DFT results

Ga₃AsSb₂ in P3m1 | PET-OMAD-S (machine-learned potential) | K_0: 53 GPa
arsenopyrite (FeAsS), at 4.5 GPa | r²SCAN | K_0: 175 GPa; vs measured: FeAsS (P21/c): bulk modulus 123 GPa (powder, synchrotron X-ray diffraction in a diamond anvil cell to 28.2 GPa)
HfTiTaSn in P4mm | PET-OMat-S (machine-learned potential) | K_0: 125 GPa
Cs₂PdH₃Cl in Amm2 | GGA-PBEsol | K_0: 9 GPa